First-principles data

BaHf(BO3)2 [No. 148] by HSE06 => calculated least direct gap 6.62 eV
HgP2N4 [No. 40] by HSE06 => calculated least direct gap 3.49 eV
CaP (calcium monophosphide) [No. 189] by HSE06 => calculated least direct gap 1.74 eV
ordered AgTe0.5Se0.5S [No. 9] by HSEsol => calculated least direct gap 1.82 eV, calculated band gap with spin-orbit coupling 1.77 eV, density 5.73 g/cm³, energy above competing phases 3 meV/atom
titanite-type CaSi2O5 [No. 15] by HSE06 => calculated least direct gap 7.19 eV
AgSbS2 (silver antimony sulfide) [No. 43] by HSE06 => calculated least direct gap 1.13 eV [lab value: AgSbS2 (miargyrite, monoclinic, Cc): band gap = 1.72 eV (powder, diffuse reflectance spectroscopy)]
K2Pt3S4 [No. 70] by HSE06 => calculated least direct gap 2.61 eV
Sr3UO6 (tristrontium uranate) [No. 14] by r2SCANh => calculated least direct gap 3.58 eV, calculated band gap with spin-orbit coupling 3.23 eV, density 6.17 g/cm³, energy above competing phases 6 meV/atom
Li3NbS4 [No. 121] by HSE06 => calculated least direct gap 3.63 eV, density 2.31 g/cm³, energy above competing phases 29 meV/atom [lab value: Li3NbS4 (rock salt): density = 2.92 g/cm³ (powder, mechanochemically prepared, may contain amorphous phase, gas pycnometry)]
K2TiP2 [Ibam] by HSEsol => calculated least direct gap 1.03 eV, density 2.20 g/cm³, energy above competing phases 21 meV/atom
Si(OH)4 [I41/a] by r2SCAN+rVV10 => calculated least direct gap 6.37 eV
Cs4CuNi3O8 [No. 38] by r2SCAN => calculated least direct gap 0.75 eV